Computed values

| Crystal | Symmetry | System | Theory | Remark | Result | experiment |
|---|---|---|---|---|---|---|
| Y6Si2PTe3 | No. 12 | - | DFT-r2SCAN | - | a 18.62 Å; b 4.201 Å; lattice parameter c 8.572 Å; crystallographic density D_x 5.142 g/cm3; mean NN distance 2.926 Å; ∠(a, c) of the conventional cell 104.9 ° | - |
| tantalum disulphide (TaS2) | No. 166 | +3.6% uniaxial strain along [11-20], other dimensions held | r2SCAN+D3(BJ) | - | mean NN distance 2.467 Å; smallest first-neighbour distance of sulfur 2.467 Å; d_max from S to its first coordination shell 2.482 Å | - |
| Zr3GaN (zirconium gallium nitride) | No. 63 | +2% uniaxial strain along [001], other dimensions held | DFT-PBEsol | - | near-Fermi-level density of states (DOS, window half-width ≈ 0.2 eV) 0.598 states/eV per atom; total energy per atom referenced to zero strain 5.493 meV/atom; uniaxial stress (tension positive) 5.282 GPa | - |
| intermetallic CaAu2 | No. 191 | - | DFT-PBEsol | without LO-TO splitting | highest optical phonon frequency at Γ 144 1/cm | - |
| Mo2ReS3Se3 | Cm | - | DFT-PBEsol | doubtful: it includes the strain energy of another functional's geometry | heat of formation -0.6 eV atom⁻¹ | - |
| thallous nitrite (TlNO2) | No. 152 | -2.4% biaxial strain in the (0001) plane | SG4 | - | CBM effective mass 0.94 m0 | - |
| Au2SiSe3 | Cc | - | DFT-PBEsol | without LO-TO splitting | highest optical phonon frequency at Γ 433 1/cm | - |
| nitronium nitrate (nitrogen(V) oxide) | - | at 1 GPa | r2SCAN+D3(BJ) | - | CBM effective mass 7.87 m0 | - |
| In2Ga3AlAs6 (indium gallium aluminum arsenide) | No. 1 | C2 order with 43% unlike pairs | DFT-HSE06 | doubtful: it includes the strain energy of another functional's geometry | relative energy E_rel (reference: C222 ordering) -0.947 meV/atom | - |
| SnCdSSe | No. 10 | -2.4% biaxial strain in the (001) plane | DFT-PBEsol | - | 589 nm reflectivity 42.41 %; index of refraction n for 589 nm light 3.735; index of refraction n for 193 nm light 1.011; absorption index k at 193 nm 1.908 | - |
| CuGaSi2O6 | R3 | at 10 GPa | DFT-r2SCAN | doubtful | hole eff. mass (directional harmonic avg.) 4.457 m0 | - |
| intermetallic PuRhAl | No. 189 | - | mBEEF | not the ground state | near-Fermi-level density of states (DOS, window half-width ≈ 0.2 eV) 2.442 states/eV per atom; spin polarisation in the vicinity of the Fermi level 72.41 %; largest single-site spin moment (m_max) 5.301 Bohr magnetons | - |
| Cu2NiSnO4 (copper nickel tin oxide) | No. 10 | spins parallel | DFT-PBEsol | - | a 5.309 Å; b 3.156 Å; lattice parameter c 6.014 Å; crystallographic density D_x 6.372 g/cm3; mean NN distance 1.881 Å | - |
| Ga3PAs2 | No. 164 | - | DFT-PBEsol | - | computed energy band gap 0.0 eV | - |
| AgAuSnO2 | C2/c | - | LAK | doubtful | hole eff. mass (directional harmonic avg.) 0.493 m0 | - |
| intermetallic InYZn | No. 189 | - | DFT-HSE06 | doubtful: it includes the strain energy of another functional's geometry | heat of formation -0.5 eV atom⁻¹ | - |
| NbPt2Se3Te3 | No. 8 | - | r2SCAN+rVV10 | - | near-Fermi-level density of states (DOS, window half-width ≈ 0.2 eV) 0.557 states/eV per atom | - |
| Ba2Ni3O8 | C2/m | - | DFT-PBEsol | doubtful: the gap is so narrow that the bands may be inverted | hole eff. mass (directional harmonic avg.) 4.068 m0 | - |
| ordered Sn0.5Si0.5C3 | No. 38 | - | DFT-r2SCAN | - | lowest q = 0 optical phonon frequency ν_opt (minus sign if imaginary) 12.16 1/cm | - |
| B2NSb | - | nanosheet, +1.5% biaxial strain in its plane | PBE0@PBE | - | CBM depth below vacuum 3.7 eV | - |
| Yb3InC | Pm-3m | -1.5% uniaxial strain along [111] | DFT-PBEsol | doubtful: two programs disagree under PBEsol | near-Fermi-level density of states (DOS, window half-width ≈ 0.2 eV) 1.501 states/eV per atom; uniaxial stress (tension positive) -0.802 GPa | - |
| Mg3ZnHg2S4Se2 | P1 | - | DFT-HSE06 | doubtful: it includes the strain energy of another functional's geometry | heat of formation -1.0 eV atom⁻¹ | - |
| VO2 | Fmm2 | - | HSE06+D3(BJ) | - | atomic volume 10 Å3/atom | VO2 (P21/c): volume = 9.84 Å³/atom (diffraction) |
| NaPb4Ta3O12 | Im-3m | on the lattice of NaBa4Ta3O12 | r2SCAN+rVV10 | - | hole eff. mass (directional harmonic avg.) 0.611 m0 | - |
| IrGe (iridium germanide) | No. 62 | - | DFT-HSE06 | - | atomic volume 15 Å3/atom | volume = 15.37 Å³/atom (diffraction) |
| Mg4SnSiO8 | No. 156 | +2% uniaxial strain along [1-100] | DFT-r2SCAN | - | average transverse strain -0.628 % | - |
| ZrSn2PtSe8 (zirconium tin platinum selenide) | No. 10 | - | BEEF-vdW | doubtful | hole eff. mass (directional harmonic avg.) 0.542 m0 | - |
| intermetallic KGa6 | No. 221 | - | DFT-PBEsol | doubtful | near-Fermi-level density of states (DOS, window half-width ≈ 0.2 eV) 0.376 states/eV per atom | - |
| uranium diantimonide (USb2) | No. 129 | - | DFT-r2SCAN | doubtful: the cells may be in different spin or electronic states, so their differences needn't come from the stated change | near-Fermi-level density of states (DOS, window half-width ≈ 0.4 eV) 1.368 states/eV per atom; largest single-site spin moment (m_max) 2.108 Bohr magnetons | ordered moment = 1.88 μB (for U) |
| phosphorus(III) fluoride (PF3) | No. 173 | at 3 GPa | HSE06+BSE | - | binding energy E_bind of the lowest momentum-direct exciton 2.100 eV; lowest bright exciton energy 5.418 eV; index of refraction at 589 nm (excitons included) 1.638 | - |
| KSeO4 | No. 2 | +2.25% uniaxial strain along [100] | DFT-r2SCAN | doubtful: it relaxed to a cell whose proportions differ from the given one's by over 8% | computed direct band gap 4.051 eV | - |
| NiAlAsSe | No. 160 | - | PBEsol+DMFT | - | largest persistent d-electron local moment in the paramagnet 0.251 Bohr magnetons; maximum short-time (τ = 0) d-shell moment 1.056 Bohr magnetons; quasiparticle mass enhancement 1/Z 1.485 | - |